Simulation summary

Cd3Zn2S5 in C2, P substituting for S (site 2 of 3), 10% P
functional: r2SCAN
lattice constant a: 12.57 Å
lattice constant b: 5.697 Å
lattice constant c: 8.898 Å
mean distance from the doped site to its 4 nearest neighbours: 2.410 Å
change in volume per atom: 0.082 %

HfRhGe in P-62m
functional: r2SCAN
lattice constant a: 6.573 Å
lattice constant c: 3.921 Å
density: 12.02 g/cm³
mean distance to the nearest neighbour: 2.606 Å
shortest distance between two atoms: 2.519 Å
experimental value: a = 6.591, c = 3.882 Å (X-ray powder diffraction)

MnZn3Te4 in P-42m
functional: PBEsol
lattice constant a: 6.103 Å
lattice constant c: 6.080 Å

V7Al in R-3m, Al-site Zn (Zn_Al), 1 in 4
functional: r2SCAN
lattice constant a: 8.524 Å
lattice constant c: 10.27 Å
mean distance from the doped site to its 14 nearest neighbours: 2.797 Å
change in volume per atom: -0.388 %

Cs2MgSi in Cmcm
functional: HSE06
lattice constant a: 11.76 Å
lattice constant b: 8.613 Å
lattice constant c: 6.711 Å
density: 3.109 g/cm³
mean distance to the nearest neighbour: 3.261 Å
mean distance from Si to its 2 nearest neighbours: 2.582 Å

ordered Ga0.625Al0.375P in Cm
functional: r2SCAN
lattice constant a: 25.32 Å
lattice constant b: 3.864 Å
lattice constant c: 6.692 Å

MgGa2HfO6 in R3
functional: r2SCAN
lattice constant a: 5.131 Å
lattice constant c: 13.79 Å

Ga5AlP5Sb in Pmm2, P-site N (N_P) (site 2 of 5), 1 in 20
functional: r2SCAN
lattice constant a: 3.908 Å
lattice constant b: 3.914 Å
lattice constant c: 16.58 Å
mean distance from the doped site to its 4 nearest neighbours: 2.065 Å
change in volume per atom: -2.198 %

Ag3AsS4 in Pmn21, As-site Bi (Bi_As), 1 in 4
functional: r2SCAN
lattice constant a: 7.919 Å
lattice constant b: 7.020 Å
lattice constant c: 6.675 Å
mean distance from the doped site to its 4 nearest neighbours: 2.497 Å
change in volume per atom: 2.566 %

HfPtGa in P-62c
functional: r2SCAN
lattice constant a: 7.128 Å
lattice constant c: 7.036 Å

Ni5CuGe2 in Pbam, Ge-site Al (Al_Ge), 1 in 8
functional: r2SCAN
lattice constant a: 4.996 Å
lattice constant b: 9.983 Å
lattice constant c: 3.585 Å
mean distance from the doped site to its 12 nearest neighbours: 2.509 Å
change in volume per atom: -0.194 %

NaLa2C3O9F in P-6m2, C-site B (B_C) (site 1 of 2), 1 in 9
functional: HSE06
lattice constant a: 5.107 Å
lattice constant c: 8.707 Å
mean distance from the doped site to its 3 nearest neighbours: 1.354 Å
change in volume per atom: 0.645 %